{"compound": "Ag2CuMnF8", "space_group": "No. 5", "method": "r2SCAN+U", "Mn–F nearest-neighbor distance [Å]": 1.86, "Cu–F nearest-neighbor distance [Å]": 1.92, "Ag–F nearest-neighbor distance [Å]": 2.11}
{"compound": "CaY2Ag", "space_group": "No. 99", "method": "r2SCAN", "N(E_F) [per eV per atom]": 0.51}
{"compound": "La6Ga2Ge", "space_group": "No. 71", "method": "r2SCAN", "unscreened plasma frequency [eV]": 1.50, "Fermi velocity v_F (rms) [×10⁵ m/s]": 1.77, "product of resistivity and mean free path [×10⁻¹⁶ Ω m²]": 42.4, "minimum unscreened plasma frequency [eV]": 1.44, "ω_p,max [eV]": 1.60, "ρ_0λ along the best axis [×10⁻¹⁶ Ω m²]": 37.7}
{"compound": "Ba4GaO", "space_group": "No. 31", "method": "r2SCAN", "N(E_F) [per eV per atom]": 0.56}
{"compound": "HgSbI3", "space_group": "No. 148", "method": "r2SCAN+rVV10", "Hg 5d orbital occupancy per atom": 10, "centroid of the occupied Hg 5d PDOS (E_VBM = 0) [eV]": -4.94, "Sb 5s orbital occupancy per atom": 2.0, "centroid of the occupied Sb 5s PDOS (E_VBM = 0) [eV]": -8.79, "Sb 5p orbital occupancy per atom": 2.4, "I 5p orbital occupancy per atom": 5.2}
{"compound": "Zr4AuSnC2", "space_group": "No. 187", "method": "r2SCAN", "ΔE_f [eV atom⁻¹]": -0.82}
{"compound": "NdCoAl4", "space_group": "No. 51", "method": "r2SCAN", "electric field gradient (EFG) V_zz at cobalt nuclei [×10²¹ V/m²]": -1.86, "EFG asymmetry parameter η at the Co site": 0.23, "absolute value of the nuclear quadrupole coupling constant of cobalt [MHz]": 18.9, "highest Co NQR frequency [MHz]": 4.03}
{"compound": "UNi2Al3", "space_group": "No. 191", "method": "r2SCAN", "shear elastic modulus [GPa]": 90.5, "elastic modulus (E) [GPa]": 219, "negative ratio of transverse to axial strain": 0.21, "theoretical density [g/cc]": 7.71, "bulk modulus under hydrostatic loading [GPa]": 126, "universal anisotropic index": 0.04, "expt.": "bulk modulus = 150 GPa (powder, 295 K, synchrotron XRD in diamond anvil cell)"}
{"compound": "Sr2LaPaP4", "space_group": "P2/m", "method": "r2SCAN+rVV10", "electric field gradient (EFG) V_zz at lanthanum nuclei [×10²¹ V/m²]": 5.80, "EFG asymmetry parameter η at the La site": 0.57, "absolute value of the nuclear quadrupole coupling constant of lanthanum [MHz]": 28.9, "highest La NQR frequency [MHz]": 5.98}
{"compound": "BaSeS3", "space_group": "No. 62", "method": "r2SCAN", "r2SCAN band gap without spin-orbit coupling [eV]": 1.65}
{"compound": "TaNb3Ga2B2", "space_group": "P3m1", "method": "r2SCAN", "partial DOS of Ta 5d states at E_F per eV and Ta atom": 0.36, "partial DOS of Nb 4d states at E_F per eV and Nb atom": 0.40, "partial DOS of Ga 4s states at E_F per eV and Ga atom": 0.006, "partial DOS of Ga 4p states at E_F per eV and Ga atom": 0.11, "partial DOS of B 2p states at E_F per eV and B atom": 0.022}
{"compound": "ZrTaGa2", "space_group": "No. 62", "method": "r2SCAN", "N(E_F) [per eV per atom]": 0.41}